Simulation summary

Calculations on InTiO3 (P-31m) with derived from G₀W₀@r2SCAN yield a theoretical G0W0 band gap of 3.71 eV.
Calculations on hexagonal lanthanum oxysulfide (P-3m1) with derived from G₀W₀@r2SCAN yield a theoretical G0W0 band gap of 4.70 eV.
With derived from G₀W₀@r2SCAN, we obtain for alpha-tin monoselenide a theoretical G0W0 band gap of 0.90 eV. In the lab, it shows a band gap of 0.86 eV (layered orthorhombic, 298 K).
Calculations on baddeleyite-type titania (P21/c) (gap: G0W0, wavelength: 315, thickness: 500) with derived from G₀W₀@r2SCAN yield a theoretical G0W0 band gap of 3.81 eV. In the lab, TiO2 (anatase, I41/amd) shows a band gap of 3.2 eV.